Mg2HgZn5Se8 [P3m1] | HISS | theoretical bandgap energy: 1.91 eV
cubic AcSCl [F4̄3m], (111)-plane biaxial strain: -0.5% | r²SCAN | theoretical bandgap energy: 4.12 eV
hexagonal TaS [P6₃/mmc] | rSCAN | near-Fermi-level density of states (DOS, window half-width ≈ 0.4 eV): 0.568 states/eV per atom
rhombohedral Sn₅Mg [R32] | GGA-PBEsol | intrinsic resistivity at 300 K: 27.4 μΩ-cm
orthorhombic SnInF₅ [Immm] | AM05 | volume: 20.7 A^3/atom
trigonal TaNbCN [P31m] | PET-OMat-S (machine-learned potential) | volume: 12.0 A^3/atom
cubic HgRb₂Te [Fm3̄m], cell parameters taken from K₂HgTe | HSE06 | theoretical direct band gap: 2.686 eV
L12 Cu₃Pt, (001)-plane biaxial strain: -1.2% | LDA (remark: doubtful) | average band velocity magnitude at E_F: 5.681 10⁵ m/s
Li2SnO3 [Cmmm] | r²SCAN+D3(BJ)-ATM | mean clamped-ion dielectric constant: 3.384 | direction-averaged n(0): 1.840
monoclinic TaHfSi₂CGe₃ [Cm] | MACE-MPA-0 (machine-learned potential) | bulk elastic modulus: 83 GPa
cubic OsSrCs₂O₆ [Fm3̄m] | HSEsol | theoretical direct band gap: 2.383 eV
cubic Ir₇Zr [Fm3̄m] | MACE-MPA-0 (machine-learned potential) | G_VRH: 183.3 GPa | Young's modulus E in the Hill approximation: 464.8 GPa | C11: 521.9 GPa | C12: 239.8 GPa | C44: 218.4 GPa | Poisson's ratio ν_H in the Hill approximation: 0.268
rhombohedral Mg₂HgBeTe₄ [R3m] | GGA-PBEsol (remark: doubtful) | mean clamped-ion dielectric constant: 7.768 | direction-averaged n(0): 2.787
tetragonal Cu₄ZrMg₂Ge [P4/mmm] | OFR2 | near-Fermi-level density of states (DOS, window half-width ≈ 0.2 eV): 0.379 states/eV per atom
B2 CoTi | HSE06 | net spin moment: 0.46 μB/atom
rhombohedral YLiSeTe [R3m] | HSE06+BSE | lowest direct exciton binding energy: 0.387 eV | lowest dipole-allowed exciton energy: 2.587 eV
trigonal In₂Ag₂MgLa [P3̄m1] | GGA-PBEsol | near-Fermi-level density of states (DOS, window half-width ≈ 0.2 eV): 0.603 states/eV per atom | G_VRH: 20.75 GPa | Young's modulus E in the Hill approximation: 56.25 GPa | C11: 114.0 GPa | C12: 56.01 GPa | C13: 55.25 GPa
Cd2HgZnSe3S [Pmm2], +2.4% biaxial strain in the (001) plane, other dimensions held | SCAN+rVV10 (remark: doubtful: the cell isn't fully relaxed) | theoretical direct band gap: 0.435 eV
monoclinic Pt₂RbKCs₂C₄ [Cm] | HSE06 | average distance from Rb to its 9 nearest neighbors: 3.497 angstrom | average distance from K to its 9 nearest neighbors: 3.461 angstrom
rhombohedral Al₂PAs [R3m], (0001)-plane biaxial strain: +2.25% | RS-DDH | theoretical bandgap energy: 2.02 eV
HfCdGa2 [P4/mmm] | GGA-PBEsol | ΔE_f: -0.31 eV per atom
M-YTaO4 [C2/c] | LDA | ΔE_f: -3.67 eV per atom; vs measured: formation enthalpy = -2067 kJ/mol (powder, 298 K, oxide melt solution calorimetry)
trigonal BeBaSbH [P3m1] | PET-OMAD-S (machine-learned potential) | G_VRH: 34.42 GPa | Young's modulus E in the Hill approximation: 83.00 GPa | C11: 102.7 GPa | C12: 22.82 GPa | C13: 26.30 GPa | C33: 71.66 GPa
rhombohedral Pb₃Mg₂S₃Se₂ [R3̄m] | SOGGA | ΔE_f: -0.80 eV per atom
rhombohedral MgSn₃SSe₃ [R3m] | HSE06 | theoretical bandgap energy: 0.00 eV
rhombohedral Al₂GaBAs₄ [R3m] | HSE06 | theoretical direct band gap: 1.034 eV
rhombohedral Al₃GaSb₄ [R3m] | HISS | theoretical bandgap energy: 1.62 eV
tetragonal MgLi₂GeSe₄ [I4̄] | WC | ΔE_f: -0.89 eV per atom
hexagonal Al₂PtHf₆ [P6̄2m], P = 8 GPa | PET-MAD-S 1.6 (machine-learned potential) | volume: 18.9 A^3/atom
tetragonal Al₃GaGd [I4mm] | HSE06 | near-Fermi-level density of states (DOS, window half-width ≈ 0.2 eV): 0.424 states/eV per atom | degree of spin polarisation around E_F: 1.84 % | highest spin magnetic moment among all atomic sites: 7.183 μB
2H-NbS₂ [P6₃/mmc], +2.25% shear deformation between [11̄00] and [0001] | r²SCAN+D3(BJ) (remark: without LO-TO splitting) | top zone-centre optical mode: 409 cm⁻¹; vs measured: unstrained NbS2 (3-layer polytype, R3m): highest zone-centre phonon = 450 cm⁻¹ (Raman spectroscopy)
tetragonal BiBa₄Te₂Br [I4/mmm], cell parameters taken from Sr₄BiTe₂Br | PET-OMat-S (machine-learned potential) | lowest q = 0 optical phonon frequency ν_opt (minus sign if imaginary): 34.87 cm⁻¹